{"compound": "fluorite-type SnO2", "space_group": "Fm-3m", "system": "on the lattice of ZrO2", "method": "PBEsol", "remark": "without LO-TO splitting", "top zone-centre optical mode [cm⁻¹]": 527, "expt.": "unstrained SnO2 (P42/mnm): highest zone-centre phonon 781 cm⁻¹ (Raman)"}
{"compound": "triclinic In₈GeSiO₁₆", "space_group": "P1̄", "system": "under an applied pressure of 6 GPa", "method": "PBE", "remark": "doubtful", "directional harmonic mean hole mass ⟨1/mh*⟩⁻¹ [m₀]": 4.736}
{"compound": "hexagonal TiCu", "space_group": "P6̄m2", "method": "PET-OMat-S (machine-learned potential)", "C11 [GPa]": 102.4, "C12 [GPa]": 151.8, "C13 [GPa]": 95.95, "C33 [GPa]": 199.7, "C44 [GPa]": 23.30}
{"compound": "trigonal ScAl₅N₆", "space_group": "P3m1", "method": "MACE-MPA-0 (machine-learned potential)", "volume per atom [Å³/atom]": 11.3}
{"compound": "B2 CuZr", "system": "uniaxial [110] strain of -1.6%", "method": "EAM (force field)", "energy difference ΔE with respect to the unstrained lattice [meV atom⁻¹]": 2.327, "uniaxial stress σ (positive in tension) [GPa]": -2.823}
{"compound": "tetragonal TmFe₈CoGe₂", "space_group": "I4₁/amd", "method": "PBE", "ΔHf [eV atom⁻¹]": -0.12}
{"compound": "trigonal BAl₂N₃", "space_group": "P3m1", "method": "MACE-MPA-0 (machine-learned potential)", "C44 [GPa]": 95.03, "Poisson's ratio νH in the Hill approximation": 0.308, "empirically estimated Vickers hardness [GPa]": 14.44, "polycrystalline longitudinal elastic wave velocity vl [km/s]": 10.30, "polycrystalline transverse sound velocity [km/s]": 5.423, "Debye temperature from elastic constants [K]": 865.0}
{"compound": "orthorhombic Ge₃N₂O₃", "space_group": "Cmc2₁", "method": "MACE-MPA-0 (machine-learned potential)", "G_VRH [GPa]": 68.09, "Hill-averaged Young's modulus [GPa]": 176.7}
{"compound": "orthorhombic CdSn₃O₄", "space_group": "Pmm2", "method": "PBE+D3", "ΔHf [eV atom⁻¹]": -1.10}
{"compound": "PbZnI4", "space_group": "P3m1", "method": "GLLB-SC", "calculated band gap Eg [eV]": 2.18}
{"compound": "Ga2AlInO6", "space_group": "R3", "method": "r2SCAN", "remark": "doubtful: it includes the strain energy of another functional's geometry", "ΔHf [eV atom⁻¹]": -2.32}
{"compound": "dolomite CaMgC₂O₆", "method": "PBEsol", "remark": "without LO-TO splitting", "top zone-centre optical mode [cm⁻¹]": 1442, "expt.": "highest zone-centre phonon 1441 cm⁻¹ (295 K, Raman)"}
{"compound": "tetragonal TiO₂ (titanium dioxide)", "space_group": "P4₂/mnm", "system": "keeping the GeO₂ lattice", "method": "LDA", "remark": "without LO-TO splitting", "top zone-centre optical mode [cm⁻¹]": 940, "expt.": "unstrained TiO2 (P42/mnm): highest zone-centre phonon 828 cm⁻¹ (300 K, polarised Raman)"}
{"compound": "GeMo2SnTe6", "space_group": "R3", "system": "-0.5% biaxial strain in the (0001) plane", "method": "LDA", "electronic DOS in a window of about ±0.2 eV centered on the Fermi energy [states/eV per atom]": 1.309, "highest spin moment of any atom [μ_B]": 0.000}
{"compound": "triclinic Li₂BiAsF₁₂", "space_group": "P1̄", "method": "PET-MAD-S 1.6 (machine-learned potential)", "volume per atom [Å³/atom]": 12.5}
{"compound": "BiInSe₃", "system": "free-standing 2D crystal, uniaxially strained in-plane by +3.6%, normal to a shortest lattice vector, remaining dimensions unchanged", "method": "PBE", "energy difference ΔE with respect to the unstrained lattice [meV atom⁻¹]": 7.247, "2D uniaxial stress σ (positive in tension) [N/m]": 2.191}
{"compound": "hexagonal HfW₂MoS₈", "space_group": "P6̄m2", "method": "LDA", "remark": "doubtful: it includes the strain energy of another functional's geometry", "ΔHf [eV atom⁻¹]": -1.17}
{"compound": "PdPtSi2", "space_group": "Pmn21", "system": "+2% biaxial strain in the (001) plane", "method": "PET-OMAD-S (machine-learned potential)", "energy difference ΔE with respect to the unstrained lattice [meV atom⁻¹]": 8.037, "average of the two in-plane principal stresses (tension taken as positive) [GPa]": 4.422}
{"compound": "tetragonal YAg₂AlH₈", "space_group": "I4̄", "method": "LDA", "remark": "doubtful: it includes the strain energy of another functional's geometry", "ΔHf [eV atom⁻¹]": -0.13}
{"compound": "YIr5", "space_group": "P6/mmm", "method": "PBEsol", "bulk modulus [GPa]": 260}
{"compound": "MgZn3O4", "space_group": "P3m1", "system": "-2.25% biaxial strain in the (10-10) plane, other dimensions held", "method": "MACE-MPA-0+D3(BJ) (machine-learned potential)", "energy difference ΔE with respect to the unstrained lattice [meV atom⁻¹]": 11.94, "average of the two in-plane principal stresses (tension taken as positive) [GPa]": -7.343}
{"compound": "tetragonal Fe₂PtPd", "space_group": "P4/mmm", "system": "-3% (100) biaxial strain, out-of-plane dimension fixed", "method": "r2SCAN", "calculated band gap Eg [eV]": 0.00}
{"compound": "monoclinic TiPtS₄", "space_group": "P2/m", "method": "PBE+D3(BJ)", "volume per atom [Å³/atom]": 18.2}
{"compound": "trigonal MoReSe₃Te", "space_group": "P3m1", "system": "under an applied pressure of 6 GPa", "method": "r2SCAN+D3(BJ)", "electronic DOS in a window of about ±0.2 eV centered on the Fermi energy [states/eV per atom]": 0.379, "spin polarization near the Fermi level [%]": 59.65, "highest spin moment of any atom [μ_B]": 0.837}
{"compound": "orthorhombic ordered Hf₀.₇₅Ti₀.₂₅O₂", "space_group": "Pmm2", "method": "MACE-MPA-0 (machine-learned potential)", "volume per atom [Å³/atom]": 11.1}
{"compound": "La3FeAl2O9", "space_group": "P4/mmm", "system": "at 4 GPa", "method": "PBEsol", "electronic DOS in a window of about ±0.4 eV centered on the Fermi energy [states/eV per atom]": 0.181, "spin polarization near the Fermi level [%]": -59.20}
{"compound": "hexagonal WPI", "space_group": "P6̄m2", "method": "PBE+D3(BJ)", "electronic DOS in a window of about ±0.2 eV centered on the Fermi energy [states/eV per atom]": 0.545}
{"compound": "Si8C7Ge", "space_group": "Pm", "system": "-1.2% uniaxial strain along [001]", "method": "r2SCAN", "calculated band gap Eg [eV]": 0.00}
{"compound": "cubic RbAu (rubidium auride)", "space_group": "Pm3̄m", "method": "PET-OMAD-S (machine-learned potential)", "volume per atom [Å³/atom]": 32.8, "expt.": "volume 34.41 Å³/atom (293 K, diffraction)"}
{"compound": "trigonal Sc₅AlN₆", "space_group": "P3m1", "system": "keeping the Ga₅AlN₆ lattice", "method": "PET-OMAD-S (machine-learned potential)", "C11 [GPa]": 332.5, "C12 [GPa]": 292.4, "C13 [GPa]": 286.3, "C33 [GPa]": 226.4, "C44 [GPa]": 40.62}
{"compound": "tetragonal SrHfO₃ (strontium hafnate)", "space_group": "P4/mbm", "method": "LDA", "electron band mass [m₀]": 0.47}
{"compound": "cubic Ba₂AgSb", "space_group": "Fm3̄m", "system": "-0.5% (110) biaxial strain", "method": "PBE+D3(BJ)", "energy difference ΔE with respect to the unstrained lattice [meV atom⁻¹]": 0.354, "average of the two in-plane principal stresses (tension taken as positive) [GPa]": -0.329}